First-principles data

Formula, Space group, Case, Functional, Remark, Result, expt.
Ca2AsCl, P3m1, -, HSE06@PBE, -, theoretical largest Eg near the Fermi energy 2.385 eV; theoretical E_gap (HOMO-LUMO) 2.385 eV, -
Mg3STe2, P3m1, -, PBE0, -, theoretical largest Eg near the Fermi energy 3.210 eV; theoretical E_gap (HOMO-LUMO) 3.210 eV, -
3C-SiC, F-43m, "N substituting for C, 3.7% N", PBEsol, -, theoretical largest Eg near the Fermi energy 1.219 eV; theoretical E_gap (HOMO-LUMO) 0.000 eV, "undoped SiC (3C, F-43m): band gap 2.36 eV (298 K)"
Sn3SSe5, -, isolated sheet, r2SCAN, -, theoretical largest Eg near the Fermi energy 1.111 eV; theoretical E_gap (HOMO-LUMO) 1.111 eV, -
ZnTe, I-4m2, "Te_{Zn}⁰ defect, 32-atom supercell at -1% (001) epitaxial strain", LDA, -, theoretical largest Eg near the Fermi energy 0.635 eV; theoretical E_gap (HOMO-LUMO) 0.635 eV, "undoped ZnTe (cubic, F-43m): band gap 2.26 eV (300 K)"
Bi2Te2Se, P2/m, -, PBEsol+D3, -, theoretical largest Eg near the Fermi energy 0.242 eV; theoretical E_gap (HOMO-LUMO) 0.242 eV, Bi2Te2Se (R-3m): band gap 0.3 eV
CuInGeSe4, I-4, "V_{In}⁰ defect, calculated in a cell of 35 atoms", r2SCAN, -, theoretical largest Eg near the Fermi energy 0.998 eV; theoretical E_gap (HOMO-LUMO) 0.000 eV, undoped CuInGeSe4 (tetragonal): band gap 1.26 eV
ordered Hf0.5Ti0.5O2, Pmc21, "V_{Hf}⁰ defect, calculated in a cell of 24 atoms", r2SCAN, -, theoretical largest Eg near the Fermi energy 3.076 eV; theoretical E_gap (HOMO-LUMO) 0.000 eV, "Hf0.5Ti0.5O2 (orthorhombic, Pbcn): optical gap 3.42 eV (film, annealed, indirect allowed transition, XPS Hf:Ti 0.38:0.62, optical absorption)"
Ga5AlN6, P31m, "neutral N vacancy (site 1 of 3), 36-atom cell", PBE+D3(BJ), "doubtful: the moment doesn't fit the electron count, so bands are partly filled on this k-mesh", theoretical largest Eg near the Fermi energy 2.177 eV; theoretical E_gap (HOMO-LUMO) 0.000 eV, -
CdZn4S3Se2, Cm, "Br substituting for Se (site 2 of 2), 1 in 6", LDA, -, theoretical largest Eg near the Fermi energy 1.183 eV; theoretical E_gap (HOMO-LUMO) 0.000 eV, -
Hf3Si3N8, R3, -, LDA, -, theoretical largest Eg near the Fermi energy 2.612 eV; theoretical E_gap (HOMO-LUMO) 2.612 eV, -
Ba2ZrTiO6, Fm-3m, "N substituting for O, 1 in 24", PBEsol, -, theoretical largest Eg near the Fermi energy 1.637 eV; theoretical E_gap (HOMO-LUMO) 0.000 eV, "undoped Ba2ZrTiO6 (alloy, Pm-3m): band gap 3.3 eV (diffuse reflectance)"
WSSe, P-6m2, -, PBE0, -, theoretical largest Eg near the Fermi energy 2.113 eV; theoretical E_gap (HOMO-LUMO) 2.113 eV, "WSSe (P3m1): optical gap 1.9 eV (film, 1 layer, 0 K, photoluminescence)"
Bi2InSbTe3Se3, -, "Sb_{Bi}⁰ defect (next to 4 Se and 2 Te) in a sheet, calculated in a cell of 20 atoms", HSE06@PBE, -, theoretical largest Eg near the Fermi energy 1.094 eV; theoretical E_gap (HOMO-LUMO) 1.094 eV, -
ordered SnS0.25Se1.75, Pm, "P_{Se} defect (site 4 of 7), 1-in-14 replacement", r²SCAN+rVV10, -, theoretical largest Eg near the Fermi energy 0.502 eV; theoretical E_gap (HOMO-LUMO) 0.000 eV, -
ordered GaTe0.25Se0.5S0.25, P3m1, "S_{i}⁰ defect, calculated in a cell of 32 atoms", HSE06@PBE, -, theoretical largest Eg near the Fermi energy 1.066 eV; theoretical E_gap (HOMO-LUMO) 1.066 eV, -
Mg3ZnF8, C2/m, -, PBE, -, theoretical largest Eg near the Fermi energy 5.790 eV; theoretical E_gap (HOMO-LUMO) 5.790 eV, -
CuAlCr4S8, I-4m2, -, B3LYP, -, theoretical largest Eg near the Fermi energy 1.897 eV; theoretical E_gap (HOMO-LUMO) 1.897 eV; max. atomic spin moment ms 3.050 μ_B, "CuAlCr4S8 (orthorhombic distorted breathing pyrochlore, Imm2): ordered moment 2.2 μB (for Cr, 2 K, powder neutron diffraction)"
SiO2, P-1, "O_{i}⁰ defect, calculated in a cell of 36 atoms", HSE06@PBE, -, theoretical largest Eg near the Fermi energy 6.922 eV; theoretical E_gap (HOMO-LUMO) 6.922 eV, "SiO2 (P3221): optical gap 8.5 eV (the onset of absorption, not the exciton's peak, at 80 K, by optical absorption, on a single crystal)"
AgO4I, I-42m, "(001) biaxial strain ε∥ = -1%, ordered-cell indexing", HSE06, -, theoretical largest Eg near the Fermi energy 1.906 eV; theoretical E_gap (HOMO-LUMO) 1.755 eV, unstrained AgO4I (I41/a): band gap 1.69 eV (direct)
CdZn2O3, P3m1, "Al_{Cd} defect, 1-in-4 replacement", PBE, -, theoretical largest Eg near the Fermi energy 0.319 eV; theoretical E_gap (HOMO-LUMO) 0.000 eV, -
BiBr3, C2/m, -, HSE06@PBE, -, theoretical largest Eg near the Fermi energy 3.533 eV; theoretical E_gap (HOMO-LUMO) 3.533 eV, -
ordered HfS1.5Se0.5, P3m1, "V_{Se}⁰ defect, calculated in a cell of 24 atoms", PBE+D3(BJ), "doubtful: the moment doesn't fit the electron count, so bands are partly filled on this k-mesh", theoretical largest Eg near the Fermi energy 0.507 eV; theoretical E_gap (HOMO-LUMO) 0.000 eV, -
ordered Ga0.8Al0.2P, Imm2, "C_{P} defect (next to 4 Ga), 20% C doping", PBE, -, theoretical largest Eg near the Fermi energy 1.181 eV; theoretical E_gap (HOMO-LUMO) 0.000 eV, -
wurtzite LiBr, P63mc, "V_{Br}⁰ defect, calculated in a cell of 36 atoms", PBEsol, -, theoretical largest Eg near the Fermi energy 3.234 eV; theoretical E_gap (HOMO-LUMO) 0.762 eV, "undoped LiBr (NaCl structure, Fm-3m): band gap 7.95 eV"
ordered Mg0.5Cd0.25Zn0.25O, P3m1, "V_{O}⁰ defect (next to 3 Cd and 1 Mg), calculated in a cell of 32 atoms", WC, -, theoretical largest Eg near the Fermi energy 1.296 eV; theoretical E_gap (HOMO-LUMO) 1.296 eV, -
ordered Bi2S1.5Te1.5, P-1, -, HSE06, -, theoretical largest Eg near the Fermi energy 0.579 eV; theoretical E_gap (HOMO-LUMO) 0.579 eV, "Bi2S1.5Te1.5 (alloy, R-3m): band gap 0.2 eV (ARPES at 10-80 K)"
B2NP, P3m1, -, optB88-vdW, -, theoretical largest Eg near the Fermi energy 0.475 eV; theoretical E_gap (HOMO-LUMO) 0.475 eV, -
GeSi5N8, Pm, "neutral Ge interstitial, 28-atom cell", mBJ, -, theoretical largest Eg near the Fermi energy 2.898 eV; theoretical E_gap (HOMO-LUMO) 1.004 eV, -
LaAlO3, Imma, "neutral La vacancy, 40-atom cell", PBEsol, "doubtful: the moment doesn't fit the electron count, so bands are partly filled on this k-mesh", theoretical largest Eg near the Fermi energy 4.009 eV; theoretical E_gap (HOMO-LUMO) 0.000 eV, "undoped LaAlO3 (rhombohedral perovskite, R-3c): band gap 5.5 eV (single crystal, 300 K, VUV optical absorption)"
Na3AlP2, C2/c, -, HSE06, -, theoretical largest Eg near the Fermi energy 2.234 eV; theoretical E_gap (HOMO-LUMO) 2.234 eV, -
Bi3SbSeTe5, -, "V_{Te}⁰ defect (site 5 of 5) in a sheet, calculated in a cell of 20 atoms", HSE06@PBE, -, theoretical largest Eg near the Fermi energy 0.719 eV; theoretical E_gap (HOMO-LUMO) 0.719 eV, -